Calculated properties

K₂GaH₅ (P4/mmm, #123)
functional: hybrid DFT (HSE06)
remark: doubtful: two programs disagree under PBEsol
volume: 15.6 Å^3/atom

Ba₆Bi₃N₂ (I4/mmm, #139)
functional: MACE-MPA-0 (machine-learned potential)
volume: 40.9 Å^3/atom

Ga3AlTeSe3 (P3m1), +1.5% biaxial strain in the (0001) plane
functional: HSE06+D3
volume: 27.2 Å^3/atom

V₅Tl (Cmmm, #65)
functional: N12
volume: 14.4 Å^3/atom

Cs2RbIrO6 (Fm-3m)
functional: DFT (r2SCAN)
volume: 19.4 Å^3/atom

V₃RhPt₄ (Amm2, #38), at a pressure of 16 GPa
functional: DFT (PBEsol)
volume: 13.2 Å^3/atom

GeSn₆C (R3m, #160)
functional: PET-OMat-S (machine-learned potential)
volume: 30.6 Å^3/atom

zirconium monotelluride (ZrTe) (P6̄m2, #187)
functional: MACE-MPA-0 (machine-learned potential)
volume: 23.4 Å^3/atom
measured: volume = 23.68 Å³/atom (diffraction)

VMo₃S₇Se (Cm, #8)
functional: rVV10
volume: 18.6 Å^3/atom

tantalum monosulfide (TaS) (P6₃/mmc, #194)
functional: vdW-DF2
volume: 16.8 Å^3/atom

Zr₃Ti₃CoSeS (P6̄, #174)
functional: hybrid DFT (HSE06)
volume: 16.5 Å^3/atom

1T-hafnium(IV) sulfide (P3̄m1, #164)
functional: HSE06+D3
volume: 22.7 Å^3/atom

Zr₂S (P6₃/mmc, #194)
functional: DFT (PBEsol)
volume: 19.7 Å^3/atom

elemental sulfur (S) (P4₁2₁2, #92), at a pressure of 4 GPa
functional: HSE06+D3(BJ)
volume: 18.4 Å^3/atom
measured: S (Fddd) at ambient pressure: volume = 25.78 Å³/atom (diffraction)

Ta4Co (Ibam)
functional: DFT (PBEsol)
volume: 16.5 Å^3/atom

LaAu₄Ag (F4̄3m, #216)
functional: OFR2
volume: 20.0 Å^3/atom

PdCu2Zn2 (R-3m)
functional: r²SCAN+SOC
volume: 12.9 Å^3/atom

Co₂PdSiO₄ (Fmm2, #42), biaxially strained by +1.5% in the (001) plane
functional: DFT (r2SCAN)
volume: 11.8 Å^3/atom

Nb₄Mn (I4/m, #87)
functional: hybrid DFT (HSE06)
volume: 16.4 Å^3/atom

Mn₂HfTeO₈ (Cmmm, #65), spin-restricted
functional: mBEEF
volume: 10.6 Å^3/atom

In₂Si₄O₁₁ (P1̄, #2)
functional: HSE06+D3
volume: 14.9 Å^3/atom

Sc₃RhCo₂ (I4/mmm, #139)
functional: DFT (PBEsol)
volume: 15.1 Å^3/atom

LiNi₃C (Pm3̄m, #221)
functional: DFT (PBEsol)
volume: 10.2 Å^3/atom

Sc₃Ga₂Al₃P₈ (Cmm2, #35)
functional: DFT (PBEsol)
volume: 22.2 Å^3/atom

MnBiO (R3̄m, #166)
functional: DFT (PBEsol)
volume: 17.6 Å^3/atom

La₂PbI₂ (R3̄m, #166)
functional: r²SCAN+D3(BJ)
volume: 40.6 Å^3/atom

Cs₂LiNF₆ (Fm3̄m, #225), at a pressure of 3 GPa
functional: PET-OMat-S (machine-learned potential)
volume: 14.7 Å^3/atom

TaTiNb₄Ge₄ (P4/m, #83), biaxially strained by +0.75% in the (110) plane
functional: DFT (PBEsol)
volume: 16.4 Å^3/atom

FePd₆Ni₂ (Fmmm, #69)
functional: PET-OMat-S (machine-learned potential)
volume: 14.0 Å^3/atom

BaAgAl₂ (R3̄m, #166)
functional: LDA+SOC
volume: 25.0 Å^3/atom

IrGe (Pnma, #62)
functional: SevenNet-0 (machine-learned potential)
volume: 15.9 Å^3/atom
measured: volume = 15.37 Å³/atom (diffraction)

Pd₃Cu₃Au₂ (Cmmm, #65), biaxially strained by +2% in the (001) plane
functional: DFT (PBEsol)
volume: 14.2 Å^3/atom